Crystal; Symmetry; Method; Remark; Result; experimental value
cubic HoPt3; Pm-3m; PBEsol; -; lattice parameter a 4.046 angstrom; a = 4.058 Å (diffraction)
CsCl-type LaAg; Pm-3m; BLYP; -; lattice parameter a 3.910 angstrom; a = 3.78 Å (CsCl type, 298 K)
h-HoMnO3; -; revTPSS; -; "lattice parameter a 6.079 angstrom; unit-cell parameter c 11.457 angstrom"; a = 6.136, c = 11.42 Å (hexagonal, LuMnO3 type, 298 K, cooled from 1100 °C, X-ray diffraction)
ThSi2; P6/mmm; r2SCAN; -; "lattice parameter a 4.113 angstrom; unit-cell parameter c 4.182 angstrom"; a = 4.136, c = 4.126 Å (AlB2 type, low-temperature form)
monoclinic K3Cr2P3S12; P21/c; revPBE+D3; it relaxed far from the starting structure; "lattice parameter a 9.482 angstrom; cell length b 11.641 angstrom; unit-cell parameter c 18.928 angstrom; β 112.27 degrees"; -
B19 TiPd; -; revPBE+D3; -; "lattice parameter a 4.502 angstrom; cell length b 2.733 angstrom; unit-cell parameter c 4.789 angstrom"; a = 4.55 Å (powder, X-ray diffraction, on the paper's own axes)
trigonal SrGe2; P-3m1; PBEsol; -; "lattice parameter a 4.111 angstrom; unit-cell parameter c 5.061 angstrom"; a = 4.104, c = 5.165 Å (diffraction)
cubic YPtSb; F-43m; r2SCAN+rVV10; -; lattice parameter a 6.559 angstrom; a = 6.538 Å (polycrystal, powder X-ray diffraction at room temperature)
double perovskite Ba2NiWO6; -; r2SCAN+U; -; lattice parameter a 8.087 angstrom; a = 8.06 Å (powder, diffraction)
pyrite-type ZnS2; -; MS2; -; lattice parameter a 5.926 angstrom; a = 5.954 Å
L21 Ni2MnGa; -; vdW-DF-cx; -; lattice parameter a 5.732 angstrom; a = 5.825 Å (L2_1, 298 K)
alpha-WB; I41/amd; HSE06; -; "lattice parameter a 3.121 angstrom; unit-cell parameter c 16.869 angstrom"; a = 3.115, c = 16.93 Å (α, MoB type)
tetragonal KAg2SbS4; I-42m; MS2; -; "lattice parameter a 6.837 angstrom; unit-cell parameter c 8.703 angstrom"; a = 6.886, c = 8.438 Å (diffraction)
NaOsO3; Pnma; r2SCAN0; -; "lattice parameter a 5.343 angstrom; cell length b 7.520 angstrom; unit-cell parameter c 5.287 angstrom"; a = 5.384, b = 7.58, c = 5.328 Å (synchrotron powder XRD, on the paper's own axes)
rock-salt YN; Fm-3m; rev-vdW-DF2; -; lattice parameter a 4.884 angstrom; a = 4.877 Å (NaCl type, 296 K)
cubic BaZrO3; -; BEEF-vdW; -; lattice parameter a 4.239 angstrom; a = 4.18 Å (cubic perovskite, single crystal XRD)
powellite (CaMoO4); -; optB86b-vdW; -; "lattice parameter a 5.225 angstrom; unit-cell parameter c 11.381 angstrom"; a = 5.23, c = 11.44 Å
alpha-AgGaO2; -; BLYP; -; "lattice parameter a 3.078 angstrom; unit-cell parameter c 18.975 angstrom"; a = 2.991, c = 18.555 Å (3-layer polytype, powder XRD)
C14 TiCr2; -; optB86b-vdW; -; "lattice parameter a 4.845 angstrom; unit-cell parameter c 7.770 angstrom"; a = 4.921, c = 7.984 Å (MgZn2 type)
monazite LaPO4; -; PBE+D3; -; "lattice parameter a 6.510 angstrom; cell length b 7.096 angstrom; unit-cell parameter c 8.294 angstrom; β 126.36 degrees"; a = 6.839, b = 7.075, c = 6.508 Å (monazite, P21/n setting, powder XRD, on the paper's own axes)
rocksalt BaS; Fm-3m; PBE; -; lattice parameter a 6.432 angstrom; a = 6.37 Å (rocksalt, 298 K)
epsilon-FeSi; P213; PBE; -; lattice parameter a 4.447 angstrom; a = 4.489 Å (B20, 298 K)
orthorhombic CrC6O6; Pnma; HSE06; -; "lattice parameter a 12.594 angstrom; cell length b 11.667 angstrom; unit-cell parameter c 6.734 angstrom"; a = 11.769, b = 11.092, c = 6.332 Å (diffraction, on the paper's own axes)
monoclinic BaNd2Ti3O10; P21/m; r2SCAN+rVV10; it relaxed far from the starting structure; "lattice parameter a 7.676 angstrom; cell length b 7.603 angstrom; unit-cell parameter c 14.385 angstrom; β 97.56 degrees"; -
3R-AgInO2; -; vdW-DF3-opt2; -; "lattice parameter a 3.299 angstrom; unit-cell parameter c 18.960 angstrom"; a = 3.276, c = 18.875 Å (3-layer polytype, powder X-ray diffraction)
orthorhombic Fe4O5; Cmcm; rev-vdW-DF2; -; "lattice parameter a 2.805 angstrom; cell length b 9.886 angstrom; unit-cell parameter c 12.596 angstrom"; a = 2.891, b = 9.802, c = 12.58 Å (orthorhombic, N=3 member, X-ray diffraction, on the paper's own axes)
orthorhombic GeS; Pnma; r2SCAN; -; "lattice parameter a 10.832 angstrom; cell length b 3.589 angstrom; unit-cell parameter c 4.550 angstrom"; a = 10.481, b = 3.646, c = 4.299 Å (diffraction, on the paper's own axes)
orthorhombic CoNb2O6; Pbcn; r2SCAN+rVV10; -; "lattice parameter a 14.064 angstrom; cell length b 5.700 angstrom; unit-cell parameter c 5.019 angstrom"; a = 14.148, b = 5.712, c = 5.045 Å (diffraction, on the paper's own axes)
monoclinic Li2SO4·H2O; P21; B3LYP; -; "lattice parameter a 5.518 angstrom; cell length b 4.904 angstrom; unit-cell parameter c 8.241 angstrom; β 107.59 degrees"; a = 5.455, b = 4.869, c = 8.176 Å (diffraction, on the paper's own axes)
Fe3Al2Si4; Cmcm; optB88-vdW; -; "lattice parameter a 3.650 angstrom; cell length b 12.246 angstrom; unit-cell parameter c 10.114 angstrom"; a = 3.669, b = 12.385, c = 10.147 Å (293 K, diffraction, on the paper's own axes)
orthorhombic EuMnO3; Pnma; LDA; -; "lattice parameter a 5.267 angstrom; cell length b 7.438 angstrom; unit-cell parameter c 5.272 angstrom"; a = 5.866, b = 7.448, c = 5.34 Å (diffraction, on the paper's own axes)
chrysoberyl (BeAl2O4); -; SCAN; -; "lattice parameter a 9.381 angstrom; cell length b 5.463 angstrom; unit-cell parameter c 4.414 angstrom"; a = 9.402, b = 5.475, c = 4.426 Å (diffraction, on the paper's own axes)